Computed values

r2SCAN predicts that the (102) surface of ZnCdSe2 (I-42d) has a surface energy of 0.39 J/m2. PBEsol gives TaZr2C2 (C2/c) a shear modulus of 130 GPa and a Young's modulus of 318 GPa. HSE06 predicts that Ruddlesden–Popper Sn2Ba3O7 has a calculated least direct gap of 3.86 eV and a calculated band gap with spin-orbit coupling of 3.53 eV. r2SCAN predicts that Ca2RuGe2 (C2/m) has a density of 5.01 g/cm³, an energy above competing phases of 36 meV/atom, a cohesive energy of 4.27 eV/atom and a states at Fermi level of 0.54 per eV per atom. r2SCAN gives the (0001) surface of Ni2Si (P-62m) (no spin) a surface energy of 2.07 J/m2. the study of doping limits (r2SCAN+rVV10, against HSE06's band edges) gives Y12Si5S28 (P1) a n-type doping limit below the conduction-band bottom of 0.63 eV and a p-type doping limit above the valence-band top of 0.64 eV. r2SCAN+rVV10 predicts that CdZn2O3 (Cmc21) has a magnetic moment of 0.00 μB/atom. r2SCAN gives Ir6Ba4O19 (I23) a formation energy of -1.57 eV/atom. r2SCAN+U gives the (011) surface of MgGe4V2O12 (P1) (remark: with the H2O split) an adsorption energy of H2O on a metal or metalloid ion of -0.98 eV and an adsorption energy of H2O on a metal or metalloid ion less that of NH3 of 0.08 eV. r2SCAN predicts that BaCu2SnS4 (P3121) has an electronic permittivity by r2SCAN of 7.85. As measured, BaCu2SnS4 (trigonal P31) has an electronic permittivity of 4.8 (film, spectroscopic ellipsometry). RPBE predicts that Al2Nb3 (P4/mbm) has an adsorption energy of O by RPBE of -2.446 eV. r2SCAN+rVV10 predicts that Ag2BaS2 (P-3m1) has a magnetic moment of 0.00 μB/atom.